compound & symmetry & functional & remark & result & measured \\
\hline
lanthanum platinum aluminum silicide LaPtAlSi₂ & I4mm & HSE & - & calculated band-gap energy 0.00 eV & - \\
intermetallic ZrAlGa₂ & P4/mmm & BEEF-vdW & - & softest optical mode frequency at q = 0 (negative if unstable) 109.4 cm-1 & - \\
ordered NiGe₀.₅Si₀.₅ & Pmn2₁ & DFT-LDA & - & electronic density of states near the Fermi level (within about 0.4 eV) 0.304 states/eV per atom & - \\
SrLu₂S₂H₄ & I4/mmm & DFT-LDA & - & calculated band-gap energy 0.00 eV & - \\
intermetallic CoPd₃ & P4/mmm & DFT-LDA & doubtful & Fermi-surface average of v_F 3.464 10⁵ m/s & - \\
Ca₃La₃AlGa₂Si₃ & C2 & r²SCAN & - & average volume per atom 26.3 A^3/atom & - \\
NaZr₂SbTe₂ & R-3m & TPSS & doubtful: it includes the strain energy of another functional's geometry & heat of formation -0.88 eV per atom & - \\
β-MoB & Cmcm & r²SCAN & - & lattice parameter a 3.146 Å; lattice constant b 8.497 Å; cell parameter along the c axis 3.082 Å; theoretical density 8.606 g/cm^3; average nearest-neighbour interatomic distance 2.081 Å; smallest first-neighbour distance of boron 1.846 Å & a = 3.142, b = 8.496, c = 3.072 Å (on the paper's own axes), density = 8.4 g/cm³ (β) \\
zirconium tin sulfide ZrSn₃S₈ & R-3m & MS-B86bl & - & calculated minimum direct energy gap 0.815 eV & - \\
intermetallic Ti₂Ru₄NiAl₃ & P4mm & HSE & - & electronic density of states near the Fermi level (within about 0.2 eV) 0.280 states/eV per atom & - \\
Sn₂TaS₃Te₃ & P3m1 & r²SCAN & - & calculated band-gap energy 0.00 eV & - \\
BaRu₂BP & I4mm & r²SCAN & - & phonon-limited basal-plane resistivity at 300 K 17.25 μΩ cm; ρ_ph(300 K) along c 39.16 μΩ cm; electron-phonon mass enhancement parameter λ 0.153; mean free path of electrons at 300 K 17.18 nm & - \\